First-principles data

Nb₆CoRh (P4̄m2, tetragonal) by MACE-MPA-0 (machine-learned potential) => bulk elastic modulus 196 GPa
C₂H₅N₇O₄ (P2₁/c, monoclinic) by rVV10 => cell volume per atom 9.3 Å3/atom; vs lab value: volume = 9.37 Å³/atom (153 K, diffraction)
ordered GeSe₀.₅Te₀.₅ (Cm, monoclinic) by r2SCAN+rVV10 => Ge-site bond distance averaged over the first neighbor shell 2.626 Å
BaNi₂Si (R3m, rhombohedral) by MACE-MPA-0 (machine-learned potential) => C11 144.9 GPa, C12 63.99 GPa, C13 19.67 GPa, C33 97.66 GPa, C44 -9.99 GPa
Co₇Ni₂Cu (P3m1, trigonal) by DFT (r2SCAN) => cell volume per atom 10.7 Å3/atom
CdZn₆Se₇ (R3m, rhombohedral), +1.5% isotropic strain within the (0001) plane by hybrid DFT (HSE06) => calculated band gap 1.91 eV
LaBi (P4/mmm), at 6 GPa by TM (remark: doubtful) => ⟨vF⟩ 3.822 10⁵ m/s
Sr₄Bi₂Se (I4/mmm, tetragonal) by hybrid DFT (HSE06) => calculated lowest direct bandgap 0.585 eV, reciprocal of the direction-averaged inverse hole effective mass 0.171 m0
rosiaite (PbSb₂O₆) by DFT (PBEsol) => electron effective mass m* 0.40 m0
Sr2Fe3O5 (Cmmm), spins alternating (100) planes by SOGGA11 => density of states N(E) averaged over approximately EF ± 0.4 eV 0.728 states/eV per atom, maximum atom-resolved spin moment 2.998 μ_B
CuBi (Pmma, orthorhombic) by vdW-DF3-opt2 => density of states N(E) averaged over approximately EF ± 0.2 eV 0.332 states/eV per atom
3R-Ta₂CS₂ by r2SCAN+D3(BJ) => lattice parameter a 3.273 Å, c lattice constant 25.57 Å, crystal density 9.198 g/cm^3, mean NN distance 2.328 Å, shortest C–neighbor distance in the first coordination shell 2.228 Å, maximum distance from C to its first-shell neighbors 2.228 Å; vs lab value: a = 3.276, c = 25.62 Å (tetradymite type, high-temperature phase)
CsTlIn₂ICl₃ (P1, triclinic), P1-type order, 45% pairs of dissimilar atoms by DFT (r2SCAN) (remark: doubtful) => reciprocal of the direction-averaged inverse hole effective mass 1.596 m0
Ga₅AlP₄Sb₂ (P3m1, trigonal) by hybrid DFT (HSE06) => calculated lowest direct bandgap 0.162 eV
W₂O₅ (C2/c, monoclinic), -1% isotropic strain within the (001) plane by AM05 => density of states N(E) averaged over approximately EF ± 0.4 eV 0.302 states/eV per atom, strain-induced change in total energy 2.365 meV per atom, direction-averaged in-plane stress σip (positive for tension) -3.261 GPa
V₃Rh₃Co₂ (Immm, orthorhombic), at 4 GPa by DFT (PBEsol) => density of states N(E) averaged over approximately EF ± 0.2 eV 1.113 states/eV per atom, spin polarisation near the Fermi level 2.01 %, maximum atom-resolved spin moment 0.384 μ_B